Calculated properties

ordered In$_{0.5}$Ga$_{1.5}$O$_{3}$ (Cm) was studied in DFT-HSE06, where its theoretical minimum direct band gap equals 3.61 eV and its theoretical SOC-corrected band gap equals 3.35 eV. In experiments on In0.5Ga1.5O3 (alloy), the band gap is 4.55 eV (film). In experiments on In0.5Ga1.5O3 (alloy, monoclinic beta-Ga2O3 type (dominant), C2/m), the band gap is 4.55 eV (film). Within DFT-HSE06, AgPd$_{2}$F$_{11}$ (Ibam) is found to have a theoretical minimum direct band gap of 0.99 eV, a theoretical SOC-corrected band gap of 0.96 eV and a theoretical min. direct gap (incl. SOC) of 0.96 eV.